Task: estimate the r²SCAN result for Ga3Tb (P63/mmc, #194).
Answer: phonon-limited resistivity along the most conductive direction at room temperature 12.12 μΩ-cm, ratio of the largest to the smallest principal resistivity 2.68, phonon contribution to the resistivity at 77 K (Ziman formula, r2SCAN meta-GGA) 3.65 μΩ-cm, temperature coefficient of the phonon-limited resistivity at room temperature in r2SCAN 0.354 % per K, τ_Drude (300 K, r2SCAN) 11.2 fs and unscreened plasma frequency ωp from the r²SCAN functional 4.57 eV

Task: estimate the r²SCAN result for Mg6YbDy (P4/mmm, #123) (remark: 4f moments left out).
Answer: magnetization M 0.00 Bohr magnetons per atom

Task: estimate the r2SCAN, at 300 K with vibrations result for CaPd2As2 (I4/mmm).
Answer: vibrationally corrected r²SCAN volume at room temperature 19.23 Å3/atom

Q: What does r²SCAN give for Rb2PbZnS4 (I-42m)?
A: The volume is 27.1 Å3/atom.

Task: estimate the Boltzmann equation in r2SCAN result for half-Heusler niobium iron antimonide.
Answer: proportion of κL due to wave-like phonon tunnelling at room temperature (Boltzmann equation, r2SCAN) 0.00 %, ratio of maximum to minimum directional lattice thermal conductivity at room temperature from the Boltzmann transport equation with the r2SCAN functional 1.00, lattice thermal conductivity along the least conductive direction at room temperature (BTE, r2SCAN) 30.50 W/(m K), mean ratio of phonon line width to phonon frequency at room temperature (DFT-BTE, r2SCAN) 0.50 % and mean phonon thermal conductivity at room temperature calculated with the r2SCAN functional 30.5 W/(m K)
When NbFeSb (F-43m) is measured, the thermal conductivity is 17 W/(m K) (polycrystal, 295 K).

Q: What does PBEsol give for AlSc3O (Pm-3m, #221)?
A: The bulk modulus B is 111 GPa.

Task: estimate the r2SCAN+U, with independent particles result for CuPtO2 (Pmmm).
Answer: film k at 365 nm 0.48 and film refractive index at 365 nm 2.07

Task: estimate the r2SCAN+rVV10 result for Sn4CaTe5 (R-3m, #166).
Answer: magnetization M 0.00 Bohr magnetons per atom

Q: What does G0W0 from r2SCAN give for CuTi3 (Pm-3n, #223) (start: r²SCAN)?
A: The G0W0 electron lifetime at 2 eV is 3.2 fs, the inelastic mean free path of electrons at 2 eV from one-shot GW is 1.0 nm, the G0W0 quasiparticle lifetime of holes 2 eV below the Fermi level is 2.2 fs, the hot-hole inelastic mean free path λh at 2 eV from one-shot GW is 0.7 nm and the inelastic mean free path of electrons at 5 eV from one-shot GW is 0.3 nm.

Q: What does HSE06 give for Co2CaO4 (P21/m, #11)?
A: The calculated Eg (direct) is 4.16 eV.

Task: estimate the G0W0 from r2SCAN result for Al2BeS4 (Pnma, #62) (start: r²SCAN, carriers: holes).
Answer: mh* (G0W0, lightest direction) 1.23 m₀, G0W0 hole effective mass along the heaviest direction 2.34 m₀, assured G0W0 hole DOS effective mass 4.08 m₀, G₀W₀ valence-band complexity factor 3.8 and assured hole complexity factor (G0W0) 3.8

Q: What does r²SCAN give for a (111)-oriented surface of FeTl2LiF6 (Fm-3m, #225)?
A: The IP is 6.32 eV.

Task: estimate the r²SCAN result for Zr3GeO8 (I-42m, #121).
Answer: density ρ 5.97 g/cm³, E_compound − E_competing phases 2 meV/atom and cohesive energy of the solid 6.91 eV atom⁻¹

Task: estimate the r2SCAN+U result for ilmenite-type MnZnO3.
Answer: volume 9.8 Å3/atom

Q: What does r2SCANh give for In4ZnMgGe2N8 (P-4, #81)?
A: The total (electronic + ionic) dielectric constant is 10.7.

Q: What does r²SCAN give for Zr6CO2 (P-31m, #162)?
A: The line resistivity at 8 nm linewidth and 300 K (square cross-section, r2SCAN with any spin-orbit coupling correction) is 144.7 μΩ-cm, the Drude momentum relaxation time of electrons at room temperature in r2SCAN, with any spin-orbit coupling correction included is 4.6 fs, the r2SCAN Ziman electron-phonon resistivity at 77 K, SOC-corrected where applicable is 17.73 μΩ-cm, the plasma frequency (r2SCAN, with any SOC correction) is 2.80 eV, the temperature coefficient of resistivity (TCR) due to electron-phonon scattering at room temperature is 0.387 % per K and the resistivity anisotropy ρ_max/ρ_min (r2SCAN, with any spin-orbit correction) is 1.09.

Q: What does r²SCAN give for SnMgBi2S5 (P3m1, #156)?
A: The G-modulus is 17 GPa and the Young modulus is 42 GPa.

Q: What does r2SCAN+rVV10 give for Sn2ZrSe4 (C2/m, #12)?
A: The bulk modulus B is 20 GPa.

Task: estimate the r²SCAN result for Ga2ZnIr (P42nm, #102).
Answer: magnetization M 0.00 Bohr magnetons per atom

Task: estimate the isotropic Eliashberg theory in r2SCAN result for Nb8Zr (R-3, #148).
Answer: isotropic Eliashberg Tc 20.9 K

Task: estimate the anisotropic Eliashberg theory in r2SCAN result for PtBa4Te (R-3m, #166).
Answer: anisotropic Eliashberg Tc (r2SCAN) 0.0 K

Task: estimate the the Boltzmann equation for a metal (on r2SCAN's electron-phonon coupling, with PBEsol's spin-orbit correction) result for Ni4Th3Ge4 (Immm, #71).
Answer: r2SCAN electron mean free path at room temperature, including any spin-orbit correction 3.1 nm, phonon-limited electrical resistivity at room temperature (r2SCAN, including any spin-orbit correction) 83.39 μΩ-cm, line resistivity at 8 nm linewidth and 300 K (square cross-section, r2SCAN with any spin-orbit coupling correction) 96.1 μΩ-cm, τ_Drude(300 K) 7.2 fs, resistivity anisotropy ρ_max/ρ_min (r2SCAN, with any spin-orbit correction) 1.32 and phonon-limited resistivity at room temperature along the most conductive direction (r2SCAN, with any spin-orbit correction) 72.64 μΩ-cm

Q: What does r²SCAN give for ZnAs2 (P41212)?
A: The density ρ is 5.11 g/cm³ and the cohesive energy of the solid is 2.62 eV atom⁻¹.
In experiments on ZnAs2 (P21/c), the density is 5.08 g/cm³.

Q: What does HSE06 give for NbPO2N2 (I41md, #109)?
A: The magnetization M is 0.00 Bohr magnetons per atom.

Q: What does r2SCANh give for TiFe2MnO6 (R3, #146)?
A: The calculated Eg (direct) is 1.69 eV, the density ρ is 5.01 g/cm³ and the E_compound − E_competing phases is 35 meV/atom.

Task: estimate the phonons at Γ and the response to a field (r2SCAN+rVV10) result for Sr3LuBi3 (P213) (temperature: 600, bands: hse06, carriers: electrons, doping: 19).
Answer: static dielectric constant used in AMSET 24.9 and polar phonon effective energy ħω_eff 13 meV

Task: estimate the HSE06 result for VBaCsSe4 (Pnma, #62).
Answer: calculated Eg (direct) 2.15 eV

Task: estimate the r²SCAN result for a (001)-oriented surface of In2Nb3Ca (P4/mmm, #123).
Answer: surface energy γ 1.04 J m⁻²

Task: estimate the r²SCAN result for Tc2MoSi (Ama2, #40).
Answer: ΔHf -0.24 eV atom⁻¹

Task: estimate the r2SCAN+DMFT at 600 K, paramagnetic result for Cr2BeS4 (Fd-3m, #227) (double counting: following, kelvin: 600).
Answer: PM-state E_gap (DMFT) 1.5 eV, maximum persistent local magnetic moment along one axis in the paramagnetic state (DMFT) 3.02 μB and largest single-axis instantaneous local moment from dynamical mean-field theory 3.23 μB

Q: What does PBE0 give for Hf3Ca2O8 (C2/m, #12)?
A: The volume is 14.2 Å3/atom.

Q: What does HSE06 give for Ti3AlZn3LaO12 (R-3, #148)?
A: The total (electronic + ionic) dielectric constant is 97.1.